First-principles data

formula; symmetry; case; functional; remark; result; experiment
tetragonal rhodium(IV) oxide; P42/mnm; under 6 GPa; PBEsol; -; "resistivity from phonons at 300 K (in the basal plane) 8.805 μΩ cm; resistivity from phonons at 300 K (along c) 11.71 μΩ cm; electron-phonon coupling constant λ 0.171; electrons' mean free path at 300 K 12.59 nm"; RhO2 (P42/mnm): resistivity = 80 μΩ cm (film, 295 K)
LaRhSi3; I4mm; -; r²SCAN; -; "density of states within about 0.2 eV of the Fermi level 0.335 states/eV per atom; Drude plasma energy (mean over directions) 4.232 eV; Drude plasma energy (in the basal plane) 4.356 eV; Drude plasma energy (along c) 3.973 eV; resistivity times mean free path, ρλ (mean over directions) 17.15 10⁻¹⁶ Ω m²; resistivity times mean free path, ρλ (in the basal plane) 16.58 10⁻¹⁶ Ω m²"; -
epsilon-HfH2; I4/mmm; +0.8% biaxial strain in the (001) plane; LDA; -; volume 8.3 Å³/atom; unstrained HfH2 (I4/mmm): volume = 8.77 Å³/atom (diffraction)
β-zirconium; -; -; WC; -; density of states within about 0.4 eV of the Fermi level 1.751 states/eV per atom; -
platinum; -; -; r²SCAN; -; volume 15.3 Å³/atom; volume = 15.08 Å³/atom (diffraction)
cubic Ta1 Ti2 W1; Fm-3m; -; PBE; doubtful: it includes the strain energy of another functional's geometry; energy of formation 0.13 eV/atom; -
gamma-TiCu; P4/nmm; +3% biaxial strain in the (001) plane; r²SCAN; -; "resistivity times mean free path, ρλ (in the basal plane) 10.71 10⁻¹⁶ Ω m²; resistivity times mean free path, ρλ (along c) 20.93 10⁻¹⁶ Ω m²; energy relative to the unstrained cell 14.27 meV/atom; mean in-plane stress, positive in tension 5.582 GPa"; -
antifluorite dilithium selenide; -; -; GW (G₀W₀@PBE); -; theoretical smallest direct gap 5.091 eV; -
NiAs-type SnCu; P63/mmc; under 4 GPa; PBEsol; without LO-TO splitting; top optical phonon 259 cm-1; -
tetragonal Al1 As4 Ga2 In1; P-4m2; at the lattice parameters of InGa2AlP4; SCAN; -; hole mass (harmonic mean over directions) 0.176 m_e; -
tetragonal diplatinum silicide; -; -; PBEsol; -; "lattice constant a 3.930 Å; lattice constant c 5.940 Å; density 15.14 g/cm³; mean distance to the nearest neighbour 2.463 Å; shortest distance from Si to its first shell of neighbours 2.463 Å; longest distance from Si to its first shell of neighbours 2.463 Å"; a = 3.933, c = 5.91 Å (α, ZrH2 type, at 34 at.% Si), density = 15.196 g/cm³ (α, ZrH2 type, at 34 at.% Si, X-ray density)
rhombohedral C2 Hf1 V1 W1; R3m; -; PET-OMat-S (machine-learned potential); -; volume 12.1 Å³/atom; -
RuAl6; R-3; -; LDA; -; volume 14.6 Å³/atom; -
HgZn2S3; P3m1; -; Stillinger-Weber (force field); -; lowest optical phonon at the zone centre (negative if imaginary) 56.24 cm⁻¹; -
tetragonal Al6 W1 Zr1; P4/mmm; -; r²SCAN; without LO-TO splitting; top optical phonon 374 cm-1; -
zinc-blende GaSb; F-43m; +1.5% biaxial strain in the (110) plane; PBEsol; -; "density 5.468 g/cm³; mean distance to the nearest neighbour 2.655 Å; shortest distance from Sb to its first shell of neighbours 2.655 Å; longest distance from Sb to its first shell of neighbours 2.672 Å"; unstrained GaSb (zincblende, F-43m): density = 5.62 g/cm³